compound; space group; case; method; result; measured
Ag8As; I4/mmm; (100) surface, 13.0 Å film; r²SCAN; electronic density of states near the Fermi level (within about 0.2 eV) 0.339 states/eV per atom; -
PbCO3 (lead carbonate); No. 155; -; r²SCAN; mean atomic volume 14.9 Å³/atom; PbCO3 (Pnma): volume = 13.54 Å³/atom (diffraction)
BaRuSbO6; P312; neutral Ba interstitial, 27-atom cell; BLYP; "total magnetic moment per cell 7 μB; highest spin moment of any atom 1.675 μB"; -
Ti2PtCuAl2; No. 187; -; PET-OMAD-S (machine-learned potential); enthalpy of formation -0.61 eV/atom; -
Au8Zn2Sn; No. 12; -; optB88-vdW; electronic density of states near the Fermi level (within about 0.4 eV) 0.266 states/eV per atom; -
alpha-tungsten diphosphide; -; Si-on-P substitution (SiP) (8-fold site), 1 in every 24 substituted; GGA-PBEsol; ΔE_sub 0.20 eV; -
Rb2LiRhH6; No. 164; neutral Li vacancy (VLi), 60-site supercell, all Δμ = 0 relative to the elemental phases; GGA-PBEsol; E_form 3.52 eV; -
V8AlGe2; No. 12; (0 0 1) surface plane, 5.6 Å slab; r²SCAN+D3(BJ)-ATM; electronic density of states near the Fermi level (within about 0.2 eV) 1.133 states/eV per atom; -